Formula	Symmetry	System	Theory	Remark	Result	experiment
Y3Zn2Al2Ge4As	P2/m	-	DFT (r2SCAN)	-	density 5.35 g/cm³; energy above competing phases -4 meV/atom; cohesive energy 4.15 eV/atom; states at Fermi level 0.12 per eV per atom	-
BiAsO₃	P2₁/c, monoclinic	-	G0W0 with spin-orbit coupling	-	theoretical band gap 4.30 eV	-
Ca₃Si₂C₂	Cmcm, orthorhombic	-	hybrid DFT (HSE06)	-	theoretical band gap 0.00 eV	-
Ho₃Mn₂Cu₇	R3̄m, rhombohedral	-	revTPSS	4f moments left out	magnetic moment 0.51 μB/atom	-
Cu3Au-type MnPt₃	-	-	DFT (r2SCAN)	-	density 17.79 g/cm³; energy above competing phases -40 meV/atom; cohesive energy 5.56 eV/atom; states at Fermi level 0.72 per eV per atom	-
Hf₂IrAl₃	P2₁/m, monoclinic	-	DFT (r2SCAN)	-	bulk modulus 132 GPa	-
Sc₆HfTa₂C₆N₃	P3̄m1, trigonal	-	Meep, on r²SCAN	-	wire-grid extinction ratio at 248 nm 42.6 dB; wire-grid transmittance at 248 nm 43 %	-
In₂GaAlSiTe₄	P1, triclinic	temperature: 600, bands: hse06, carriers: electrons, doping: 19	perturbation theory (r²SCAN)	-	electronic permittivity, as AMSET was given it 9.4	-
Cs2MgH2F2	I4/mmm	-	hybrid DFT (HSE06)	-	theoretical band gap 4.65 eV	-
AlWO4	C2/m	temperature: 300	DFT (r2SCAN)	-	lattice thermal conductivity along c at 300 K by the Boltzmann equation in r2SCAN 27.73 W/(m K)	-
wurtzite gallium(III) phosphide	-	-	r²SCAN, harmonic	-	lowest optical phonon at Γ (negative if imaginary) by r2SCAN 82 cm⁻¹; highest phonon at Γ without the LO shift by r2SCAN 375 cm⁻¹; lowest phonon among the waves that double the cell (negative if imaginary) by r2SCAN 69 cm⁻¹; most imaginary phonon (negative, or 0 if there is none) by r2SCAN 0 cm⁻¹; top of the phonon spectrum by r2SCAN 396 cm⁻¹; mean phonon frequency by r2SCAN 251 cm⁻¹	GaP (F-43m): highest zone-centre phonon = 364.8 cm⁻¹ (far-infrared ellipsometry)
WMoN4	P-6m2	-	DFT (r2SCAN)	-	density 9.81 g/cm³; energy above competing phases 71 meV/atom; cohesive energy 5.84 eV/atom	-
schafarzikite-type zinc antimonite	-	-	r²SCAN with independent particles and HSE06's gap, where absorption reaches 1 per μm	by direct transitions alone, 0.14 eV above the indirect gap	photon energy at which absorption reaches 1 per μm 3.84 eV	-
NaRhPdSb (100)	P4/nmm, tetragonal	-	DFT (PBEsol)	-	work function 3.45 eV	-
TaW	Fd3̄m, cubic	-	DFT (r2SCAN)	-	shear modulus 75 GPa; Young's modulus 206 GPa	-
La₃MoO₆	R3̄, rhombohedral	-	Boltzmann equation in the hybrid HSE06	without scattering by spins	ratio of the best direction's lattice thermal conductivity to the worst's at 300 K by the Boltzmann equation in HSE06 1.48; lattice thermal conductivity in its worst direction at 300 K by the Boltzmann equation in HSE06 4.94 W/(m K); mean lattice thermal conductivity at 300 K by the Boltzmann equation in HSE06 6.52 W/(m K)	-
Cs₄KNiO₄	P2₁/c, monoclinic	-	r²SCAN+U	-	formation energy -1.19 eV/atom	-
Cu2MgGeO4	P2/m	temperature: 300	hybrid DFT (HSE06)	-	lattice thermal conductivity in its best direction at 300 K by the Boltzmann equation in HSE06 42.53 W/(m K); mean lattice thermal conductivity with one isotope of each element at 300 K by the Boltzmann equation in HSE06 27.30 W/(m K); share of the heat-carrying phonons' scattering that is by four-phonon collisions at 300 K by the Boltzmann equation in HSE06 10.3 %; free path beyond which half of the heat is carried at 300 K by the Boltzmann equation in HSE06 125.0 nm; lattice thermal conductivity along a at 300 K by the Boltzmann equation in HSE06 16.30 W/(m K); lattice thermal conductivity along b at 300 K by the Boltzmann equation in HSE06 20.96 W/(m K)	-
Ti₂O₃(TeO₃)	P2₁/c, monoclinic	(001) surface plane	r²SCAN+rVV10	-	ionization potential 5.27 eV	-
AgZn₃	P6₃/mmc, hexagonal	-	r²SCAN, from the Fermi surface	-	mean plasma frequency 8.85 eV	-
KNiGa4As2	R-3m	-	DFT (PBEsol)	-	volume 20.2 Å³/atom	-
Lu₃Sc₄MgIr₈	P4/mmm, tetragonal	-	DFT (r2SCAN)	-	phonon-limited resistivity at 300 K along the best direction in r2SCAN 2.68 μΩ cm	-
Rb₂NaSbSe₂S₂	Fmm2, orthorhombic	-	r²SCAN+rVV10	-	formation energy -1.01 eV/atom	-
Y₂ZrIr	Pnma, orthorhombic	wavelength: 633, thickness: 10	r²SCAN, for the best-conducting or the mean polarisation	above a zero of ε1 at 1.45 eV that is too damped to count	energy of the lowest plasmon for the best-conducting or the mean polarisation 13.62 eV	-
rhombohedral AgBiSe2	R-3m	-	r²SCAN+rVV10	-	formation energy -0.33 eV/atom	AgBiSe2 (P-3m1): formation enthalpy = -94.1 kJ/mol (298 K, EMF)
PmCu2BS4	P3121	(01-13) surface	DFT (r2SCAN)	perhaps lowered by a distortion	surface energy 0.67 J/m2	-
BaCaYInTe4	P2/m	-	DFT (r2SCAN)	-	shear modulus 19 GPa; Young's modulus 49 GPa	-
Rb₂KBa₂W₂O₈(AsO₄)	P1̄, triclinic	-	r²SCAN0	-	theoretical least direct gap 6.51 eV	-
ordered Ga₀.₇₅Al₀.₂₅N	Pmn2₁, orthorhombic	-	DFT (r2SCAN)	-	mean energy of the longitudinal polar phonons 95 meV; electronic permittivity behind the polarons 5.06; static permittivity behind the polarons 9.4	-
Mg2SnO4	P4122	start: r²SCAN, carriers: electrons	G0W0 from r²SCAN, with spin-orbit coupling where it matters, averaged at 300 K, over all directions	-	mean electron mass by G0W0 0.34 mₑ	-
LaBiO₄	C2/c, monoclinic	-	DFT (r2SCAN)	-	magnetic moment 0.00 μB/atom	-
Sc₂Rh₆B	Fm3̄m, cubic	-	DFT (r2SCAN)	-	product of λ and the phonons' mean square energy in r2SCAN, with any correction for spin-orbit coupling 155 meV²; logarithmic mean energy of the phonons that couple in r2SCAN, with any correction for spin-orbit coupling 19.5 meV	-